Relaxed structures from a DFT study of Sb on Ba's site in BaTiO3 (R3m)

They can include metastable forms and reference structures, such as a clean host or a free molecule. Learned potentials proposed many of the starting structures, and made any amorphous part.

A periodic cell (Ba11O36SbTi12, charge +3), relaxed in r2SCAN with forces of up to 0.15 eV/Å left:
60
Lattice="-5.6797 6.5584 -4.6628 2.8399 8.198 4.6628 5.6797 6.5584 -4.6628" pbc="T T T"
O 1.434 12.421 -7.171
Ba 0.067 9.911 -6.999
O 2.774 9.891 -7.015
O -1.492 12.181 -6.953
O 1.348 17.087 -6.945
Ti -2.608 8.327 -5.789
Ti 2.96 8.13 -5.693
Ti 0.006 13.105 -5.662
O 4.193 9.043 -4.733
O 0.064 11.51 -4.665
O -1.361 13.936 -4.651
O 1.37 13.97 -4.75
Ba 0.041 6.564 -4.618
O 2.803 6.569 -4.603
O -4.266 8.782 -4.576
O 1.408 9.036 -4.589
O -1.399 9.08 -4.635
Ba -2.803 11.477 -4.621
Ba 2.87 11.515 -4.586
O 4.223 13.959 -4.577
Ba 0.016 16.415 -4.601
O -2.809 6.633 -4.525
O 2.861 16.444 -4.536
Sb -4.771 6.764 -4.332
Ti 2.999 4.97 -3.501
Ti 2.956 14.884 -3.491
Ti 0.185 9.799 -3.431
Ti 5.677 9.915 -3.433
Ti -2.632 4.873 -3.313
O 5.643 7.853 -2.784
O 2.771 3.199 -2.274
O -0.008 8.213 -2.296
Ba 2.907 8.168 -2.269
O 4.282 10.53 -2.288
O 1.399 10.608 -2.277
O 2.809 13.022 -2.252
Ba 0.018 13.137 -2.294
Ba 5.624 13.125 -2.282
O 1.342 15.557 -2.266
O 4.175 15.562 -2.276
Ba 0.06 3.232 -2.238
O -1.406 5.702 -2.248
O 1.366 5.767 -2.24
Ba -2.725 8.309 -2.187
O -1.471 10.794 -2.144
O -1.769 15.274 -1.771
Ti -2.867 11.645 -1.22
Ti 0.131 6.574 -1.132
Ti 2.873 11.575 -1.1
O -1.755 12.892 -0.065
O 1.383 7.386 0.034
Ba 0.018 9.852 0.034
O 1.361 12.287 0.04
O 4.169 12.257 0.023
O 6.962 12.256 0.028
O 0.038 4.853 0.072
O 2.885 9.739 0.213
Ti 2.704 8.233 1.303
O 2.644 6.444 2.23
O 1.285 8.999 2.327

A periodic cell (Ba11O36SbTi12, charge +2, atomic moments summing to 0.8 μB), relaxed in r2SCAN with forces of up to 0.20 eV/Å left:
60
Lattice="-5.6797 6.5584 -4.6628 2.8399 8.198 4.6628 5.6797 6.5584 -4.6628" pbc="T T T"
O 0.015 14.598 -7.165
O 1.316 12.394 -7.143
Ba 0.055 9.854 -6.97
O 2.813 9.881 -6.954
O -2.862 9.818 -6.925
Ti -2.694 8.274 -5.862
Ti 2.995 8.135 -5.702
Ti -0.018 13.102 -5.603
O 0.002 11.481 -4.658
O -1.41 13.925 -4.652
O 1.366 13.906 -4.677
O -3.094 6.584 -4.587
Ba 0.039 6.574 -4.611
O 2.794 6.563 -4.615
O -4.403 8.781 -4.599
O -1.5 8.989 -4.621
O 1.369 9.033 -4.59
O 4.186 9.019 -4.645
Ba -2.818 11.483 -4.597
Ba 2.859 11.5 -4.605
O 4.229 13.932 -4.577
Ba 0.044 16.412 -4.615
O 2.827 16.36 -4.553
Sb -5.032 6.902 -4.082
Ti 3.022 4.976 -3.498
Ti 2.987 14.827 -3.468
Ti -2.703 4.817 -3.387
Ti 0.132 9.81 -3.413
Ti 5.67 9.989 -3.414
Ba 0.054 3.274 -2.266
O -1.493 5.744 -2.323
O 4.213 5.702 -2.314
O 1.366 5.756 -2.265
O -0.007 8.206 -2.28
Ba 2.881 8.194 -2.27
O 1.38 10.634 -2.311
O 4.264 10.607 -2.28
O 7.039 10.591 -2.338
O 2.833 13.049 -2.25
O -2.859 13.09 -2.316
Ba 5.74 13.162 -2.274
O 4.232 15.553 -2.288
Ba -2.715 8.299 -2.178
O -1.457 10.703 -2.246
Ba 0.019 13.137 -2.247
O 1.384 15.552 -2.227
Ti 0.138 6.589 -1.133
Ti -2.72 11.635 -1.135
Ti 2.925 11.561 -1.104
O -0.002 4.865 0.04
O 1.37 7.343 0.019
Ba 0.04 9.848 0.043
O -1.461 12.315 0.028
O 4.218 12.262 0.019
O 2.824 9.792 0.077
O 1.4 12.321 0.055
O 7.045 12.275 0.05
Ti 2.889 8.306 1.302
O 4.237 8.992 2.326
O 1.394 9.043 2.375

A periodic cell (Ba11O36SbTi12, charge +3), relaxed in r2SCAN with forces of up to 0.13 eV/Å left:
60
Lattice="-5.6797 6.5584 -4.6628 2.8399 8.198 4.6628 5.6797 6.5584 -4.6628" pbc="T T T"
Ba -0.007 9.886 -7.018
O -1.431 12.282 -6.885
O 1.423 12.277 -6.891
O -0.002 14.741 -6.924
O 1.426 17.191 -6.87
Ti -0.006 13.114 -6.045
Ti -2.745 8.23 -5.779
Ti 2.74 8.215 -5.805
Ba 2.844 11.448 -4.663
O -4.246 9.042 -4.585
O -1.406 9.026 -4.615
O 1.399 9.017 -4.621
O 4.255 9.025 -4.587
O 0.001 11.414 -4.553
O 1.481 13.993 -4.583
O 4.238 13.951 -4.611
Ba -0.003 16.383 -4.648
O 2.851 16.511 -4.571
O -2.702 6.591 -4.487
O 2.707 6.588 -4.492
Ti 5.677 9.719 -3.639
Ti 0.023 9.867 -3.558
Ti -2.766 5.045 -3.54
Ti 2.713 5.062 -3.508
Ti 2.812 14.651 -3.498
Ba 2.851 8.204 -2.358
O -2.831 13.045 -2.38
Ba 5.601 13.038 -2.367
Ba 0.069 13.067 -2.378
Ba -0.013 3.231 -2.283
O -0.009 8.106 -2.256
Ba -2.869 8.151 -2.32
O 2.83 13.096 -2.285
O 4.327 15.545 -2.254
O 1.371 15.553 -2.26
O -0.016 17.894 -2.288
O 5.687 17.896 -2.291
O -1.411 5.692 -2.242
O 1.404 5.69 -2.245
O -1.42 10.617 -2.241
O 1.427 10.624 -2.238
O 4.181 10.652 -2.192
O -1.552 15.288 -1.848
Ti -2.848 11.241 -1.252
Ti -0.061 6.565 -1.21
Ti 2.841 11.43 -1.221
Sb -2.852 14.167 -0.785
O 7.246 12.745 -0.093
O -1.56 12.76 -0.089
Ba 2.819 4.888 -0.013
Ba -0.008 9.813 0.023
Ba 2.832 14.747 -0.005
O -0.01 4.867 0.098
O 1.421 7.403 0.056
O 4.257 7.431 0.06
O 1.318 12.303 0.069
O 4.313 12.306 0.077
O 2.821 9.828 0.181
Ti 2.836 8.132 0.949
O 1.546 8.721 2.79

A periodic cell (Ba11O36SbTi12, charge +3), relaxed in r2SCAN with forces of up to 0.46 eV/Å left:
60
Lattice="-5.6797 6.5584 -4.6628 2.8399 8.198 4.6628 5.6797 6.5584 -4.6628" pbc="T T T"
O 0.013 14.266 -7.578
O -1.441 12.146 -6.855
O 1.471 12.136 -6.888
O 1.398 17.106 -6.933
Ti -0.004 12.893 -5.851
Ti -2.675 8.243 -5.842
Ti 2.701 8.278 -5.84
Ba 0.013 6.563 -4.651
O 4.376 9 -4.691
O 1.425 13.949 -4.715
O -1.431 8.985 -4.646
O 1.475 9.002 -4.637
Ba -2.83 11.432 -4.631
O 0.028 11.474 -4.632
Ba 2.866 11.461 -4.631
O -1.375 13.96 -4.639
O 4.254 13.951 -4.622
O 2.854 16.343 -4.577
Ba 0.01 16.408 -4.614
O 1.446 18.832 -4.633
O -2.83 6.507 -4.499
O 2.907 6.53 -4.488
Ti 2.832 14.73 -3.658
Ti -2.96 4.98 -3.517
Ti 2.912 4.991 -3.522
Ti 5.694 10.096 -3.422
Ti 0.012 9.858 -3.332
Ba 0.021 3.407 -2.413
Ba -2.847 8.19 -2.337
O 0.04 8.183 -2.296
Ba 2.881 8.191 -2.303
O 4.311 10.544 -2.275
O -1.35 10.596 -2.309
O 1.436 10.608 -2.299
O -2.815 12.959 -2.321
O 2.859 13.035 -2.302
Ba 0.001 13.125 -2.291
Ba 5.703 13.193 -2.26
O 1.365 15.513 -2.278
O 4.339 15.545 -2.256
O -0.025 17.9 -2.309
Ba 2.842 17.985 -2.331
O 1.429 5.75 -2.235
O -1.356 5.75 -2.242
O -1.572 15.414 -1.852
Ti -0.013 6.556 -1.247
Ti -2.835 11.627 -1.085
Ti 2.823 11.607 -1.131
Sb 0.008 0.979 -0.284
O 1.334 2.43 -0.033
Ba 0.016 9.84 0.038
O -1.401 12.267 0.035
O 1.465 12.272 -0.009
O 4.286 12.306 0.015
O 0.024 4.97 0.111
O 1.459 7.433 0.138
O 2.883 9.773 0.222
Ti 2.871 8.13 1.082
O 0.064 11.38 2.358
O 1.619 8.887 2.791

A periodic cell (Ba11O36SbTi12, charge +2, atomic moments summing to 0.8 μB), relaxed in r2SCAN with forces of up to 0.45 eV/Å left:
60
Lattice="-5.6797 6.5584 -4.6628 2.8399 8.198 4.6628 5.6797 6.5584 -4.6628" pbc="T T T"
Ba -0.025 9.863 -6.976
O 2.835 9.809 -6.9
O -1.398 12.293 -6.868
O 1.434 12.289 -6.911
O 0.018 14.752 -6.876
O 1.436 17.272 -6.9
Ti 0.034 13.105 -6.014
Ti -2.807 8.223 -5.79
O 4.527 8.751 -4.707
Ba 2.849 11.481 -4.671
O -2.809 6.554 -4.578
O -1.389 9.016 -4.604
O 1.501 8.962 -4.585
O 0.028 11.407 -4.565
O 1.436 13.944 -4.581
O 4.217 13.962 -4.566
O 2.836 16.412 -4.612
O -4.161 9.099 -4.497
O -1.46 13.964 -4.498
O 1.407 18.748 -4.524
Ti 5.807 9.816 -3.56
Ti 2.811 14.663 -3.571
Ti -0.074 9.922 -3.481
Ba -0.012 3.357 -2.38
Ba 2.897 8.172 -2.387
Ba 5.625 13.073 -2.361
O 1.422 5.803 -2.323
Ba -2.832 8.179 -2.301
O -1.451 10.709 -2.299
O 1.414 10.663 -2.259
O 4.179 10.667 -2.285
O 2.8 13.127 -2.276
Ba -0.067 13.15 -2.304
O 1.279 15.616 -2.26
O 2.794 3.277 -2.246
O -1.382 5.768 -2.246
O 0.002 8.185 -2.246
O 4.239 15.585 -2.239
Ti 0.007 6.564 -1.301
Ti 2.796 11.461 -1.269
Ti 5.5 16.479 -1.235
Ti -2.897 11.417 -1.069
Ba 2.844 4.958 0.006
Ba -0.033 9.845 0.004
Ba 5.655 9.811 0.004
Ba 2.818 14.741 -0.004
O 6.059 14.667 -0.042
O -0.004 4.83 0.07
O 1.436 7.374 0.068
O 2.841 9.836 0.061
O -1.401 12.278 0.074
O 1.383 12.319 0.061
O 4.329 12.366 0.057
Ti 2.792 8.214 0.986
Ti -0.076 13.156 1.038
Ti 5.714 13.015 1.129
O 1.408 9.027 2.379
O 2.702 6.762 2.695
O 4.025 9.063 2.712
Sb 2.414 8.427 3.977

A periodic cell (Ba11O36SbTi12, charge +1), relaxed in r2SCAN with forces of up to 0.52 eV/Å left:
60
Lattice="-5.6797 6.5584 -4.6628 2.8399 8.198 4.6628 5.6797 6.5584 -4.6628" pbc="T T T"
Ba -0.002 9.862 -6.983
O -2.868 9.771 -6.899
O 2.856 9.754 -6.9
O -1.429 12.277 -6.882
O 1.416 12.275 -6.883
O 0.001 14.749 -6.872
O 1.464 17.247 -6.89
Ti 0.007 13.103 -6.007
Ti 2.738 8.241 -5.826
Ti -2.736 8.251 -5.813
Ba 2.851 11.476 -4.659
O -2.852 6.516 -4.576
Ba -0.006 6.545 -4.645
O 2.83 6.501 -4.563
O -4.285 9.025 -4.569
O -1.443 8.991 -4.602
O 1.419 8.996 -4.594
O 4.282 9.01 -4.574
O -0.005 11.411 -4.557
Ba -2.848 11.465 -4.643
O -1.443 13.941 -4.565
O 1.452 13.957 -4.571
O 4.225 13.963 -4.567
Ba -0.005 16.39 -4.637
O 2.838 16.412 -4.591
O 1.391 18.849 -4.579
Ti 5.675 9.764 -3.601
Ti 2.83 14.69 -3.558
Ti 0.032 9.902 -3.474
Ba 2.861 8.177 -2.362
Ba 0 3.302 -2.336
Ba -2.851 8.157 -2.333
O 1.396 10.636 -2.278
O -1.444 10.674 -2.263
Ba 0.013 13.117 -2.324
O 2.827 13.106 -2.264
Ba 5.665 13.081 -2.329
O 1.368 15.586 -2.254
O -1.401 5.737 -2.242
O 1.393 5.742 -2.242
O -0.005 8.16 -2.237
O 4.192 10.67 -2.224
O 4.306 15.576 -2.241
O -2.84 13.224 -2.087
O -1.535 15.511 -2.089
Ti -0.011 6.523 -1.264
Ti 2.883 11.512 -1.193
Ti -2.859 11.363 -1.143
Ba -0.009 9.835 0.024
O -0.008 4.874 0.101
O 1.433 7.379 0.105
O 2.819 9.815 0.094
O -1.406 12.288 0.085
O 1.379 12.3 0.073
O 4.255 12.291 0.061
Ti 2.842 8.183 0.981
Ti -0.053 13.132 1.055
Ti 5.733 13.145 1.086
O 1.508 8.942 2.583
Sb 2.842 8.196 3.947

A periodic cell (Ba25O78SbTi26, charge +3), relaxed in r2SCAN:
130
Lattice="-2.8399 11.4772 -4.6628 -8.5196 -1.6396 -9.3255 -5.6797 6.5584 9.3255" pbc="T T T"
O -9.905 9.135 -11.744
O -9.882 4.094 -11.514
Ti -11.329 9.809 -10.329
O -9.977 10.672 -9.374
O -11.293 8.22 -9.314
O -12.712 10.679 -9.347
O -8.446 3.222 -9.24
O -9.924 5.732 -9.199
Ba -8.481 8.202 -9.213
O -7.107 10.66 -9.192
O -14.147 13.097 -9.185
Ti -8.488 1.705 -8.067
Ti -11.257 6.469 -8.118
Ti -8.384 11.542 -8.088
O -8.518 -0.354 -7.426
O -9.822 2.298 -6.939
O -7.099 2.339 -6.932
O -5.698 4.85 -6.862
O -11.305 4.878 -6.892
Ba -8.482 4.91 -6.912
O -9.971 7.353 -6.906
O -7.128 7.367 -6.882
Ba -11.309 9.836 -6.947
O -8.558 9.798 -6.909
Ba -5.709 9.844 -6.907
O -12.727 12.285 -6.87
O -9.962 12.293 -6.875
O -12.795 7.396 -6.845
Ti -11.319 13.115 -5.878
Ti -5.556 3.326 -5.778
Ti -8.421 8.23 -5.812
Ti -11.449 3.32 -5.702
Ba -8.478 1.66 -4.575
O -4.236 4.126 -4.569
Ba -11.306 6.567 -4.612
Ba -5.662 6.565 -4.596
O -7.163 8.991 -4.615
O -4.324 8.958 -4.61
Ba -14.155 11.464 -4.601
Ba -8.477 11.473 -4.612
O -5.692 11.453 -4.562
O -15.872 14.526 -4.635
O -5.663 1.63 -4.529
O -9.875 4.084 -4.548
O -7.101 4.097 -4.53
O -8.515 6.508 -4.531
O -12.775 9.026 -4.542
O -9.982 9.017 -4.525
O -11.34 11.442 -4.51
O -12.837 13.942 -4.544
O -9.898 13.945 -4.514
Ti -8.473 4.915 -3.531
Ti -2.763 4.952 -3.491
Ti -11.291 9.86 -3.523
Ti -5.505 9.935 -3.497
Ti -13.972 14.697 -3.287
O -4.313 0.788 -2.254
Ba -5.632 3.294 -2.265
Ba -8.417 8.214 -2.303
Ba -2.811 8.223 -2.291
O -4.286 10.555 -2.271
O -14.231 13.135 -2.264
Ba -11.274 13.087 -2.255
Ba -5.627 13.1 -2.29
O -8.504 3.239 -2.185
O -2.845 3.235 -2.231
Ba -11.336 3.299 -2.223
O -9.995 5.731 -2.204
O -7.06 5.736 -2.181
O -4.239 5.743 -2.194
O -11.397 8.144 -2.194
O -5.663 8.137 -2.209
Ba -14.157 8.166 -2.24
O -9.905 10.631 -2.191
O -12.79 10.688 -2.191
O -7.104 10.663 -2.198
O -8.489 13.063 -2.188
O -12.738 15.521 -2.198
O -13.091 5.434 -1.696
Ti -5.613 6.578 -1.201
Ti -8.462 11.462 -1.203
Ti -2.722 1.703 -1.073
Ti -11.112 6.702 -1.073
Ti -14.143 11.396 -1.142
O -1.438 2.473 -0.028
Ba -8.507 14.731 0.042
O -4.255 2.452 0.123
Ba -8.43 4.93 0.07
Ba -2.821 4.913 0.075
O -12.736 7.147 0.129
O -9.878 7.427 0.081
O -4.203 7.402 0.133
Ba -5.609 9.842 0.054
Ba -11.291 9.864 0.098
O -12.755 12.303 0.103
O -9.948 12.293 0.147
O -11.335 14.717 0.147
O -5.636 4.873 0.171
O -11.275 4.995 0.219
O -7.08 7.403 0.16
O -8.455 9.825 0.161
O -7.028 12.328 0.155
Sb -13.248 5.103 0.372
Ti -5.64 3.27 1.131
Ti -11.334 13.121 1.132
Ti -8.342 8.28 1.212
Ti -5.728 13.2 1.205
O -8.622 16.256 2.287
Ba -5.62 6.574 2.417
Ba -8.477 11.515 2.407
O -7.094 4.103 2.487
O -4.18 4.101 2.494
O -8.489 6.511 2.468
Ba -11.207 6.632 2.517
O -9.931 9.049 2.476
O -7.071 9.002 2.479
O -5.633 11.445 2.455
O -9.915 13.891 2.474
O -7.042 13.974 2.483
Ti -8.381 4.97 3.542
Ti -5.57 9.905 3.504
Ti -8.62 14.853 3.456
Ba -8.469 8.243 4.747
O -7.083 5.734 4.758
O -4.159 5.714 4.798
O -7.096 10.666 4.809
O -8.434 13.118 4.834
O -5.573 8.093 4.932
Ti -5.807 6.575 6.004
O -7.193 7.33 7.024

A periodic cell (Ba25O78SbTi26, charge +1), relaxed in r2SCAN with forces of up to 0.10 eV/Å left:
130
Lattice="-2.8399 11.4772 -4.6628 -8.5196 -1.6396 -9.3255 -5.6797 6.5584 9.3255" pbc="T T T"
O -9.937 4.16 -11.512
O -9.938 9.054 -11.495
Ti -11.372 9.869 -10.603
Ba -8.525 8.251 -9.265
O -8.527 3.251 -9.173
O -9.964 5.787 -9.172
O -11.367 8.204 -9.178
O -12.827 10.717 -9.167
O -9.903 10.714 -9.173
O -7.11 10.718 -9.185
O -14.199 13.144 -9.183
Ti -11.359 6.622 -8.2
Ti -8.543 11.517 -8.197
Ti -8.512 1.799 -8.036
Ba -11.362 9.89 -6.955
O -9.946 2.479 -6.9
O -7.102 2.474 -6.905
Ba -8.517 5.004 -6.927
Ba -5.671 9.907 -6.926
O -8.527 0.019 -6.804
O -11.351 4.924 -6.832
O -5.696 4.913 -6.838
O -12.821 7.433 -6.84
O -9.925 7.446 -6.837
O -7.129 7.446 -6.847
O -8.518 9.869 -6.844
O -12.758 12.362 -6.846
O -9.96 12.365 -6.84
Ti -8.504 8.269 -5.851
Ti -11.395 13.175 -5.851
Ti -11.389 3.353 -5.826
Ti -5.619 3.351 -5.815
Ba -8.523 1.674 -4.583
Ba -11.349 6.628 -4.604
Ba -5.687 6.619 -4.613
Ba -14.21 11.54 -4.616
Ba -8.529 11.52 -4.603
O -5.688 1.658 -4.518
O -9.914 4.144 -4.526
O -7.137 4.143 -4.524
O -4.269 4.135 -4.528
O -8.527 6.571 -4.508
O -4.299 9.039 -4.542
O -12.767 9.084 -4.526
O -9.973 9.085 -4.506
O -7.084 9.075 -4.517
O -11.363 11.502 -4.515
O -5.716 11.489 -4.519
O -15.59 13.959 -4.538
O -12.798 13.992 -4.515
Ti -5.616 9.917 -3.566
Ti -14.279 14.835 -3.564
Ti -8.515 4.956 -3.537
Ti -2.832 4.994 -3.517
Ti -11.357 9.911 -3.53
Ba -11.376 3.341 -2.259
Ba -5.704 3.329 -2.271
Ba -14.203 8.334 -2.303
Ba -8.494 8.267 -2.289
Ba -2.848 8.267 -2.305
Ba -5.67 13.148 -2.272
Ba -11.379 13.175 -2.279
O -4.193 0.883 -2.191
O -8.526 3.306 -2.178
O -2.82 3.279 -2.166
O -10.01 5.799 -2.197
O -7.092 5.791 -2.176
O -4.292 5.775 -2.184
O -11.394 8.205 -2.172
O -5.681 8.195 -2.174
O -12.812 10.726 -2.179
O -9.933 10.719 -2.183
O -7.144 10.724 -2.168
O -4.273 10.69 -2.175
O -14.212 13.134 -2.178
O -8.519 13.144 -2.189
O -12.736 15.647 -2.171
O -12.894 5.763 -2.013
Ti -5.675 6.607 -1.208
Ti -8.513 11.538 -1.209
Ti -14.201 11.57 -1.195
Ti -2.946 1.742 -1.12
Ti -11.257 6.666 -1.129
Sb -14.201 5.587 -0.337
Ba -5.68 9.892 0.048
O -1.293 2.333 0.117
O -4.221 2.515 0.138
O -11.328 4.93 0.147
Ba -8.525 4.962 0.061
Ba -2.847 4.991 0.063
O -12.912 7.255 0.12
O -9.984 7.432 0.133
Ba -11.357 9.916 0.059
O -12.773 12.357 0.149
O -7.096 12.361 0.148
O -11.357 14.787 0.144
Ba -8.525 14.801 0.062
O -7.051 2.529 0.16
O -5.671 4.927 0.164
O -7.155 7.437 0.156
O -4.244 7.427 0.154
O -8.541 9.845 0.162
O -9.982 12.359 0.151
Ti -11.346 13.197 1.137
Ti -5.693 13.175 1.125
Ti -5.732 3.358 1.179
Ti -8.48 8.277 1.171
Ba -11.381 6.593 2.387
Ba -5.683 6.617 2.385
Ba -8.52 11.559 2.388
O -8.519 16.398 2.44
O -7.094 4.162 2.471
O -4.219 4.166 2.495
O -8.526 6.583 2.481
O -9.978 9.069 2.488
O -7.107 9.066 2.471
O -5.693 11.486 2.483
O -9.935 13.994 2.469
O -7.134 13.999 2.479
Ti -8.561 4.98 3.47
Ti -5.672 9.905 3.472
Ti -8.527 14.872 3.464
Ba -8.524 8.25 4.738
O -7.071 5.833 4.835
O -4.253 5.819 4.815
O -5.678 8.226 4.842
O -7.144 10.711 4.806
O -8.539 13.11 4.82
Ti -5.684 6.61 5.788
O -6.978 7.4 7.306

A periodic cell (Ba25O78SbTi26, charge +3), relaxed in r2SCAN:
130
Lattice="-2.8399 11.4772 -4.6628 -8.5196 -1.6396 -9.3255 -5.6797 6.5584 9.3255" pbc="T T T"
O -9.927 4.106 -11.569
O -9.936 9.053 -11.539
Ti -11.361 9.867 -10.655
Ba -8.541 8.192 -9.316
O -8.527 3.245 -9.231
O -9.964 5.753 -9.24
O -11.358 8.163 -9.216
O -12.797 10.683 -9.226
O -9.901 10.693 -9.22
O -7.113 10.658 -9.244
O -14.205 13.092 -9.21
Ti -8.526 1.566 -8.259
Ti -11.35 6.561 -8.263
Ti -8.542 11.473 -8.244
Ba -8.523 4.895 -7.006
Ba -11.348 9.836 -7.004
Ba -5.778 9.794 -6.999
O -8.524 0.021 -6.878
O -9.974 2.476 -6.884
O -7.063 2.485 -6.868
O -11.363 4.887 -6.905
O -5.672 4.894 -6.906
O -12.822 7.378 -6.862
O -9.92 7.382 -6.886
O -7.127 7.367 -6.902
O -8.523 9.802 -6.882
O -12.737 12.301 -6.884
O -9.942 12.311 -6.881
Ti -11.332 3.282 -5.931
Ti -5.691 3.282 -5.913
Ti -8.543 8.171 -5.911
Ti -11.343 13.113 -5.913
Ba -8.511 1.651 -4.659
Ba -11.324 6.565 -4.651
O -4.117 9.519 -4.726
O -15.759 14.418 -4.733
O -9.903 4.123 -4.575
O -7.112 4.133 -4.558
O -8.514 6.55 -4.555
Ba -5.702 6.536 -4.645
O -12.779 9.016 -4.571
O -6.982 9.05 -4.56
Ba -14.168 11.465 -4.628
Ba -8.587 11.472 -4.64
O -12.882 13.965 -4.565
O -5.666 1.623 -4.531
O -4.209 4.16 -4.547
O -9.962 9.021 -4.549
O -11.374 11.434 -4.547
O -5.826 11.569 -4.469
O -9.926 13.954 -4.543
Ti -8.506 4.928 -3.585
Ti -11.379 9.825 -3.57
Ti -2.815 4.79 -3.466
Ti -5.786 9.986 -3.468
Ti -14.112 14.908 -3.501
Ba -11.264 3.252 -2.35
O -2.786 3.244 -2.276
Ba -5.686 3.287 -2.314
Ba -14.188 8.151 -2.251
Ba -8.515 8.205 -2.324
O -5.611 8.189 -2.298
Ba -2.824 8.264 -2.334
O -14.252 13.077 -2.281
Ba -11.392 13.11 -2.331
Ba -5.677 13.157 -2.278
O -4.144 0.835 -2.217
O -8.503 3.247 -2.227
O -10.019 5.738 -2.226
O -7.07 5.78 -2.236
O -4.271 5.754 -2.227
O -11.426 8.087 -2.236
O -9.922 10.645 -2.212
O -7.1 10.639 -2.229
O -12.807 10.651 -2.239
O -4.256 10.696 -2.215
O -8.518 13.058 -2.231
O -12.769 15.555 -2.228
O -12.91 5.457 -1.843
Ti -5.642 6.603 -1.28
Ti -14.222 11.458 -1.257
Ti -8.589 11.513 -1.201
Ti -11.248 6.597 -1.08
Ti -2.953 1.629 -1.023
Ba -8.467 4.939 -0.016
Ba -2.829 4.936 0.019
Ba -11.386 9.832 0.019
Ba -5.654 9.855 0.017
Ba -8.514 14.72 -0.007
O -4.265 2.485 0.062
O -1.431 2.498 0.105
O -5.672 4.882 0.113
O -12.789 7.403 0.123
O -9.936 7.401 0.064
O -7.12 7.416 0.091
O -4.246 7.401 0.08
O -8.512 9.806 0.118
O -12.757 12.313 0.078
O -9.943 12.289 0.082
O -7.072 12.304 0.111
O -11.351 14.71 0.104
O -11.213 4.984 0.2
Ti -5.738 3.341 1.135
Ti -8.452 8.249 1.123
Ti -11.404 13.099 1.079
Ti -5.652 13.111 1.067
Ba -5.66 6.578 2.294
O -8.523 16.328 2.3
O -7.112 4.096 2.426
O -4.252 4.108 2.434
O -8.527 6.494 2.418
Ba -11.379 6.602 2.369
O -9.953 9.021 2.448
O -7.097 8.996 2.44
Ba -8.521 11.42 2.351
O -5.678 11.431 2.439
O -9.928 13.927 2.443
O -7.095 13.928 2.454
Ti -8.533 4.947 3.434
Ti -5.647 9.871 3.433
Ti -8.512 14.531 3.418
Sb -8.517 17.462 3.889
O -7.11 5.76 4.731
Ba -8.555 8.204 4.679
O -4.271 5.787 4.75
O -7.128 10.705 4.761
O -8.515 13.26 4.761
O -5.7 8.172 4.879
Ti -5.686 6.501 5.63
O -6.965 7.099 7.481
